{"formula": "As2GaLi3Mo2O14", "sg": "P-1, no. 2", "xc": "MACE-MPA-0 (machine-learned potential)", "lowest ω_opt(Γ) (< 0 if imaginary) [1/cm]": 69.30}
{"formula": "cubic Li3Bi", "sg": "Fm-3m", "xc": "PBE+D3(BJ)", "lowest ω_opt(Γ) (< 0 if imaginary) [1/cm]": 198.3}
{"formula": "cubic F2Sr", "measured": "electronic permittivity 2.07 (on a single crystal), refractive index 1.442 (at 589 nm, 298 K)", "xc": "PBE", "lowest ω_opt(Γ) (< 0 if imaginary) [1/cm]": 196.4, "mean electronic dielectric constant ε∞": 2.217, "zero-frequency electronic refractive index (directional average)": 1.489, "optical birefringence (extraordinary minus ordinary)": 0.000}
{"formula": "HfN6Ti3Zr2", "sg": "Cm, no. 8", "xc": "MACE-MPA-0 (machine-learned potential)", "lowest ω_opt(Γ) (< 0 if imaginary) [1/cm]": 109.5}
{"formula": "Mg2O3Zn", "sg": "P-3m1, no. 164", "xc": "PBEsol", "lowest ω_opt(Γ) (< 0 if imaginary) [1/cm]": 137.9, "mean electronic dielectric constant ε∞": 3.796, "zero-frequency electronic refractive index (directional average)": 1.948, "optical birefringence (extraordinary minus ordinary)": -0.021}
{"formula": "zinc-blende AsIn", "case": "+3% biaxial strain in (110), no Poisson relaxation", "xc": "SevenNet-l3i5 (machine-learned potential)", "lowest ω_opt(Γ) (< 0 if imaginary) [1/cm]": 185.6}
{"formula": "BrCsGeI2", "sg": "P4/mmm, no. 123", "xc": "PET-MAD-S 1.6 (machine-learned potential)", "lowest ω_opt(Γ) (< 0 if imaginary) [1/cm]": -119.6}
{"formula": "LaLiO7Sb2", "sg": "I-4m2, no. 119", "xc": "PET-OMat-S (machine-learned potential)", "lowest ω_opt(Γ) (< 0 if imaginary) [1/cm]": 103.5}
{"formula": "LaLuO3", "sg": "P3m1", "case": "-1.6% uniaxial strain along [0001]", "xc": "PBE", "lowest ω_opt(Γ) (< 0 if imaginary) [1/cm]": 96.24, "mean electronic dielectric constant ε∞": 4.521}
{"formula": "TaSe2", "case": "sheet, +2% uniaxial strain in its plane, at right angles to a shortest lattice vector", "xc": "PBE", "lowest ω_opt(Γ) (< 0 if imaginary) [1/cm]": 128.9}
{"formula": "β-GaS", "sg": "P63/mmc", "case": "+4.5% biaxial strain in the (0001) plane", "xc": "PBE+D3", "lowest ω_opt(Γ) (< 0 if imaginary) [1/cm]": 23.95}
{"formula": "TiW", "sg": "Pm-3m", "case": "-1.2% uniaxial strain along [111]", "xc": "PBE", "lowest ω_opt(Γ) (< 0 if imaginary) [1/cm]": 238.8}
{"formula": "GaP", "sg": "R-3m, no. 166", "case": "+2% biaxial strain in (11-20), no Poisson relaxation", "measured": "unstrained GaP (F-43m): electronic permittivity 9.11 (300 K), refractive index 3.45 (300 K)", "xc": "r²SCAN+D4", "lowest ω_opt(Γ) (< 0 if imaginary) [1/cm]": 79.96, "mean electronic dielectric constant ε∞": 11.21, "zero-frequency electronic refractive index (directional average)": 3.349}
{"formula": "AuCK5S", "sg": "R3m, no. 160", "xc": "SevenNet-0 (machine-learned potential)", "lowest ω_opt(Γ) (< 0 if imaginary) [1/cm]": 34.33}
{"formula": "AlP", "sg": "P63mc", "case": "on the lattice of AlAs", "measured": "unstrained AlP (zinc-blende, F-43m): electronic permittivity 7.5", "xc": "LDA", "lowest ω_opt(Γ) (< 0 if imaginary) [1/cm]": 114.6, "mean electronic dielectric constant ε∞": 8.690}
{"formula": "stannite Cu2CdSnSe4", "sg": "I-42m", "case": "-0.8% biaxial strain in the (001) plane", "xc": "r2SCAN", "lowest ω_opt(Γ) (< 0 if imaginary) [1/cm]": 47.62}
{"formula": "monoclinic Li2ZrO3", "sg": "C2/c", "xc": "PBEsol", "lowest ω_opt(Γ) (< 0 if imaginary) [1/cm]": 106.3, "mean electronic dielectric constant ε∞": 4.214, "zero-frequency electronic refractive index (directional average)": 2.053}
{"formula": "wurtzite AlN", "sg": "P63mc", "case": "-0.75% biaxial strain in the (0001) plane", "measured": "unstrained AlN (P63mc): electronic permittivity 4.6; unstrained AlN (wurtzite, P63mc): refractive index 2.2 (300 K)", "xc": "r²SCAN+D3(BJ)", "lowest ω_opt(Γ) (< 0 if imaginary) [1/cm]": 246.5, "mean electronic dielectric constant ε∞": 4.172, "zero-frequency electronic refractive index (directional average)": 2.043, "optical birefringence (extraordinary minus ordinary)": 0.051}
{"formula": "Co3Ni2Ru3", "sg": "Pmm2, no. 25", "xc": "PET-OMat-S (machine-learned potential)", "lowest ω_opt(Γ) (< 0 if imaginary) [1/cm]": 74.51}
{"formula": "ordered Cd0.5Hg0.5Se0.5Te0.5", "sg": "P3m1, no. 156", "xc": "PET-OMat-S (machine-learned potential)", "lowest ω_opt(Γ) (< 0 if imaginary) [1/cm]": 23.43}
{"formula": "ordered In0.5Al0.5P0.5As0.5", "sg": "R3m, no. 160", "case": "(0001)-plane biaxial strain: -0.5%", "xc": "SevenNet-l3i5 (machine-learned potential)", "lowest ω_opt(Γ) (< 0 if imaginary) [1/cm]": 76.76}
{"formula": "Mg3Sn", "sg": "Pm-3m", "xc": "PBEsol", "lowest ω_opt(Γ) (< 0 if imaginary) [1/cm]": 127.0}
{"formula": "ordered Hf0.5Zr0.5VSi2", "sg": "Pmm2, no. 25", "xc": "MACE-MPA-0 (machine-learned potential)", "lowest ω_opt(Γ) (< 0 if imaginary) [1/cm]": 63.51}
{"formula": "rhombohedral KNbO3", "sg": "R3m", "case": "+2% uniaxial strain along [0001], other dimensions held", "measured": "unstrained KNbO3 (Amm2): electronic permittivity 4.69", "xc": "PBE", "lowest ω_opt(Γ) (< 0 if imaginary) [1/cm]": 161.6, "mean electronic dielectric constant ε∞": 4.929}
{"formula": "tetragonal H2LiN", "xc": "PBEsol", "lowest ω_opt(Γ) (< 0 if imaginary) [1/cm]": 115.5, "mean electronic dielectric constant ε∞": 2.839, "zero-frequency electronic refractive index (directional average)": 1.685, "optical birefringence (extraordinary minus ordinary)": 0.019}
{"formula": "O4TiW", "sg": "Cmmm, no. 65", "xc": "PET-OMAD-S (machine-learned potential)", "lowest ω_opt(Γ) (< 0 if imaginary) [1/cm]": -32.80}
{"formula": "PTa", "sg": "P-6m2, no. 187", "case": "+2.4% biaxial strain in (0001), no Poisson relaxation", "xc": "PBE", "lowest ω_opt(Γ) (< 0 if imaginary) [1/cm]": 301.6}
{"formula": "L12 InPt3", "sg": "Pm-3m, no. 221", "xc": "PET-MAD-S 1.6 (machine-learned potential)", "lowest ω_opt(Γ) (< 0 if imaginary) [1/cm]": 103.6}
{"formula": "C6NbTa5", "sg": "P-3m1, no. 164", "xc": "PET-MAD-S 1.6 (machine-learned potential)", "lowest ω_opt(Γ) (< 0 if imaginary) [1/cm]": 67.56}
{"formula": "CaF2-type NiSi2", "xc": "PET-OMat-S (machine-learned potential)", "lowest ω_opt(Γ) (< 0 if imaginary) [1/cm]": 291.9}
{"formula": "MnFe2CoNi8", "sg": "P4/mmm", "xc": "PET-OMat-S (machine-learned potential)", "lowest ω_opt(Γ) (< 0 if imaginary) [1/cm]": 112.6}
{"formula": "β-LiAl", "sg": "Fd-3m", "case": "-2% biaxial strain in the (111) plane", "xc": "MACE-MPA-0 (machine-learned potential)", "lowest ω_opt(Γ) (< 0 if imaginary) [1/cm]": 256.2}